DFT results

crystal	symmetry	case	theory	remark	result	experimental value
MoCoCu2	Amm2	+3% uniaxial strain along [100], other dimensions held	SevenNet-0 (machine-learned potential)	-	E_strained − E_unstrained 8.446 meV per atom; uniaxial stress (+ tensile, − compressive) 6.742 GPa	-
Cs2SnI6 double perovskite	-	-	DFT-r2SCAN	-	mass per unit volume 4.584 g/cc; mean nearest-neighbour distance 3.175 Å; lattice parameter a 11.84 Å; avg. NN distance at the Sn site (6 neighbors) 2.885 Å	a = 11.653 Å (powder, diffraction)
Co3Sn2	R-3m	+1.5% biaxial strain in the (0001) plane	SevenNet-0 (machine-learned potential)	-	E_strained − E_unstrained 3.809 meV per atom; mean biaxial stress (tension positive) 2.521 GPa	-
zinc-blende ZnO	-	+1.8% shear strain between [001] and [110]	Tersoff (force field)	without LO-TO splitting	highest-frequency Γ mode without LO–TO splitting 663 cm^-1	unstrained ZnO (P63mc): highest zone-centre phonon 551.7 cm⁻¹ (single crystal, 10 K, inelastic neutron scattering)
Al2SbAs	R3m	-2.4% biaxial strain in the (0001) plane, other dimensions held	HSE06@PBE	-	calculated band gap 1.15 eV	-
CuNi	P-6m2	at 7.5 GPa	LDA (VWN)	doubtful	magnetic moment 0.00 μB/atom	-
Hf2ZrTiO8	C222	+1% biaxial strain in the (001) plane	DFT-r2SCAN	-	E_strained − E_unstrained 1.627 meV per atom; mean biaxial stress (tension positive) 1.936 GPa	-
wurtzite ZnTe	P63mc	-1% uniaxial strain along [0001]	DFT-PBE	without LO-TO splitting	highest-frequency Γ mode without LO–TO splitting 174 cm^-1	unstrained ZnTe (F-43m): highest zone-centre phonon 176.8 cm⁻¹ (inelastic neutron scattering at room temperature)